Calculated properties

crystal & space group & measured & theory & cell volume per atom [Å^3/atom] \\
\hline
rock-salt YSe & Fm-3m & volume = 23.19 Å³/atom (diffraction) & LDA & 22.3 \\